Crystal & Space group & Case & Method & Remark & Result & experiment \\
\hline
GaAl$_7$N$_8$ (gallium aluminum nitride) & No. 8 & - & DD-RSH-CAM with spin-orbit coupling & - & theoretical VBM–CBM gap 6.05 eV & - \\
LuFe$_4$B (lutetium iron boride) & No. 191 & - & r2SCAN & - & volume 12.7 A^3/atom & - \\
δ-AuSn & No. 194 & - & r2SCAN & - & heat of formation -0.13 eV per atom & formation enthalpy = -30.5 kJ/mol (at 273 K, by metal solution calorimetry) \\
CsO$_2$ (cesium oxide) & No. 12 & - & r2SCAN & - & mass density 3.88 g cm⁻³; energy above the lowest-energy combination of other phases -81 meV/atom; atomization energy per atom 3.08 eV per atom & CsO2 (C11a, I4/mmm): density = 3.77 g/cm³ \\
defect chalcopyrite ZnGa$_2$Se$_4$ & - & - & derived from r2SCAN and from the RPA on formation and cohesion (on r2SCAN's orbitals) & - & shift in formation energy E$_f$ on going from DFT to RPA -0.03 eV per atom & - \\
NiRh$_2$Se$_4$ (nickel rhodium selenide) & No. 12 & - & r2SCAN & - & net spin moment 0.00 μB per atom & - \\
ZrSnO$_3$ (zirconium tin oxide) & No. 148 & - & HSE06+D3 & - & volume 16.6 A^3/atom & - \\
Ag$_2$InGaTe$_2$Se$_2$ & No. 5 & - & HSE06 & - & theoretical VBM–CBM gap 1.15 eV & - \\
Fe$_{13}$Ge$_2$ (iron germanide) & No. 12 & (4 0 1) face & r2SCAN & - & work function Φ 4.65 eV & - \\
Zr$_4$CN$_3$ & No. 166 & - & r2SCAN & - & compression modulus 253 GPa & - \\
YHf3N4 & Cmmm & - & the RPA on the bulk modulus (on r2SCAN's orbitals) & - & bulk modulus in the random-phase approximation 256 GPa & - \\
Pb$_3$SiTe$_4$(3 1 0) & No. 221 & - & r2SCAN+rVV10 & perhaps lowered by a distortion & surface formation energy 0.28 J m-2 & - \\